{"formula": "Cu1 Sr1", "case": "thin (112̄0)-oriented layer, t ≈ 8 Å, outermost Cu atoms replaced with Li", "xc": "hybrid DFT (HSE06)", "calculated E_g [eV]": 0.00}
{"formula": "rhombohedral Bi3 Se4", "sg": "R3̄m", "case": "two-dimensional crystal, 1L", "xc": "r²SCAN+D3(BJ)", "calculated E_g [eV]": 0.00}
{"formula": "CdZn3S4", "sg": "Cm", "case": "(010) surface, 3.9 Å film", "xc": "hybrid DFT (HSE06)", "calculated E_g [eV]": 3.96, "experiment": "Cd0.25Zn0.75S (alloy, P63mc): band gap 3.2 eV (film, optical absorption)"}
{"formula": "tetragonal ordered Cs₀.₅Rb₀.₅HCl₂", "sg": "I422", "xc": "hybrid DFT (HSE06)", "calculated E_g [eV]": 6.61}
{"formula": "monoclinic C5 Mo6", "sg": "C2/m", "xc": "hybrid DFT (HSE06)", "calculated E_g [eV]": 0.00}
{"formula": "Pd5Ni7", "case": "(100) film, about 12 Å thick ({10-12} on the underlying hexagonal axes)", "xc": "DFT (r2SCAN)", "calculated E_g [eV]": 0.00}
{"formula": "orthorhombic Al1 Ga2 Hf2 (100)", "sg": "Fdd2", "case": "slab thickness = 7.0 Å", "xc": "hybrid DFT (HSE06)", "calculated E_g [eV]": 0.00}
{"formula": "Sb2Te3", "sg": "P-3m1", "case": "sheet, 1 layer", "xc": "HISS", "calculated E_g [eV]": 1.24, "experiment": "bulk Sb2Te3 (tetradymite, R-3m): band gap 0.3 eV (298 K)"}
{"formula": "hexagonal Cu2 Mg1 Sc1", "sg": "P6₃/mmc", "xc": "hybrid DFT (HSE06)", "calculated E_g [eV]": 0.00}
{"formula": "half-Heusler LuPtSb (110)", "case": "slab thickness = 11.4 Å", "xc": "hybrid DFT (HSE06)", "calculated E_g [eV]": 0.18}
{"formula": "orthorhombic Al6 Co5 Pt1", "sg": "Cmmm", "xc": "hybrid DFT (HSE06)", "calculated E_g [eV]": 0.00}
{"formula": "monoclinic Pd7 Pt3 (100)", "sg": "C2/m", "case": "slab thickness = 20.6 Å", "xc": "hybrid DFT (HSE06)", "calculated E_g [eV]": 0.00}